Computed values

| formula | space group | case | functional | remark | calculated electronic band gap [eV] | expt. |
|---|---|---|---|---|---|---|
| Pb2HfZrO6 | #123 | - | PBE | - | 2.4 | - |
| ZnCd3S4 | #8 | +2% [001] uniaxial strain | PBE+D3(BJ) | - | 1.4 | - |
| Al2GaP3 | #9 | (001) in-plane biaxial strain of -1.5% | GW (G0W0 from PBE) | - | 2.1 | - |
| Al2Pt | Fm-3m | on the lattice of Al2Cu | WC | - | 0.0 | unstrained Al2Pt (Fm-3m): band gap = 0 eV (a metal, no gap) |
| CaAl2HfO6 | #155 | - | HSE06@PBE | - | 5.7 | - |
| ZnO | F-43m | - | HSE06 | - | 2.2 | band gap = 3.27 eV (zinc blende) |
| CuAuO2 | #166 | at 4 GPa | PBE | - | 0.0 | - |
| InGaSb2 | #156 | -3% [11-20] uniaxial strain | HSE06 | doubtful: the step to a band edge, which was taken from another method's bands, may not hold here | 0.0 | unstrained Ga0.5In0.5Sb (alloy, F-43m): band gap = 0.34 eV |
| hcp zinc | #194 | - | revPBE | - | 0.0 | band gap = 0 eV (a metal, no gap) |
| Mg2CdZn3O6 | #156 | (0001) in-plane biaxial strain of +2% | PBE | - | 0.6 | - |
| ZrVN2 | #164 | (0001) in-plane biaxial strain of -3% | PBEsol | - | 0.0 | - |
| ZrSe | Fm-3m | on the lattice of TbSe | TPSS | - | 0.0 | - |
| Sr2ZrTiO6 | #87 | - | HSEsol | - | 4.1 | - |
| Cu3PTe4 | #121 | - | WC | - | 0.0 | - |
| Co2PAs2Cl | #4 | +3.6% [001]/[010] shear strain | PBE | - | 0.0 | - |
| Cu2TaN2Br | #187 | - | PBE | - | 0.0 | - |
| Li4AlTaO6 | #38 | (100) in-plane biaxial strain of +3% | PBEsol | - | 3.2 | - |
| Au4In | #187 | - | PBEsol | - | 0.0 | - |
| ZrCuPb | #194 | cell parameters taken from GdCuPb | LDA (VWN) | - | 0.0 | - |
| Co4SiGe3 | #146 | (0001) in-plane biaxial strain of +1% | PBE | - | 0.0 | - |
| ZrTa3Si4 | #6 | at 2 GPa | r2SCAN | - | 0.0 | - |
| CsRbI2 | #164 | cell parameters taken from CsRbBr2 | B3PW91 | - | 5.8 | - |
| Sr2CuCl4I2 | #139 | at 3 GPa | rVV10 | - | 0.0 | - |
| Ti3CoSi8 | #221 | - | PBEsol | - | 0.0 | - |
| Cd3ZnS2Se2 | #156 | - | HSE06 | - | 1.7 | - |
| α-quartz silica | - | (11-20) in-plane biaxial strain of +0.75% | PBE+D3(BJ) | - | 5.8 | unstrained SiO2 (quartz, P3121): band gap = 9.0 eV (approximate) |
| cubic RbPbBr3 | Pm-3m | at 6 GPa | GW (G0W0 from PBE) | - | 1.6 | - |
| In3GaP4 | #215 | - | HSE06@PBE | - | 1.3 | In0.75Ga0.25P (P63mc): band gap = 1.6 eV (nanostructure, 10 K, photoluminescence assigned to band-to-band emission) |
| WMoO6 | - | sheet, +4.5% biaxial strain in its plane | HSE06@PBE | - | 3.8 | - |
| rocksalt lithium chloride | - | - | PBE0 | - | 8.7 | band gap = 9.4 eV (rock salt, mostly low-temperature values) |
| GeSi5N8 | #6 | - | MS2 | - | 4.5 | - |
| Sn3PtS8 | R-3m | - | HSE06@PBE | doubtful: the step to a band edge, which was taken from another method's bands, may not hold here | 1.8 | - |